Simulation summary

rhombohedral ordered Zn3P0.5As1.5 in R-3m
functional: DFT (PBE)
cell volume per atom: 21 A^3/atom

monoclinic Ga2NAs in Cm, +1% isotropic strain within the (001) plane
functional: r2SCAN meta-GGA
cell volume per atom: 17 A^3/atom

trigonal PdNiAgIn2 in P3m1
functional: DFT (PBEsol)
cell volume per atom: 18 A^3/atom

tetragonal Fe2Co3Ni3 in P4mm, +1.5% isotropic strain within the (001) plane
functional: DFT (PBEsol)
cell volume per atom: 11 A^3/atom

monoclinic RbNaH2O2 in Pm, +1% isotropic strain within the (001) plane
functional: DFT (PBE)
cell volume per atom: 18 A^3/atom

Cu2CdSnTe4 in I-42m
functional: DFT (PBEsol)
cell volume per atom: 29 A^3/atom

MgMo4Al in C2/m, +2.4% biaxial strain in the (001) plane
functional: PET-OMat-S (machine-learned potential)
cell volume per atom: 17 A^3/atom

CsCl-type FeCo
functional: EAM (force field)
cell volume per atom: 11 A^3/atom
lab value: volume = 11.66 Å³/atom (diffraction)

L12 TaIr3
functional: PET-OMAD-S (machine-learned potential)
cell volume per atom: 15 A^3/atom
lab value: volume = 14.70 Å³/atom (diffraction)

2H-tantalum disulfide
functional: vdW-DF-C09
cell volume per atom: 19 A^3/atom
lab value: volume = 19.18 Å³/atom (diffraction)

cubic MgAl2 in Fd-3m
functional: MEAM (force field)
cell volume per atom: 19 A^3/atom

cubic scandium nitride
functional: RPBE
cell volume per atom: 12 A^3/atom
lab value: volume = 10.94 Å³/atom (diffraction)

Ti2CSi in Pmmn
functional: r2SCAN meta-GGA
cell volume per atom: 13 A^3/atom

wurtzite indium nitride
functional: DFT (PBE)
cell volume per atom: 16 A^3/atom
lab value: volume = 15.39 Å³/atom (diffraction)

PbGe2Se3 in Immm
functional: DFT (PBEsol)
cell volume per atom: 24 A^3/atom

orthorhombic ordered PtGe0.5Si0.5 in Pmc21, +1% isotropic strain within the (001) plane
functional: SevenNet-0 (machine-learned potential)
cell volume per atom: 16 A^3/atom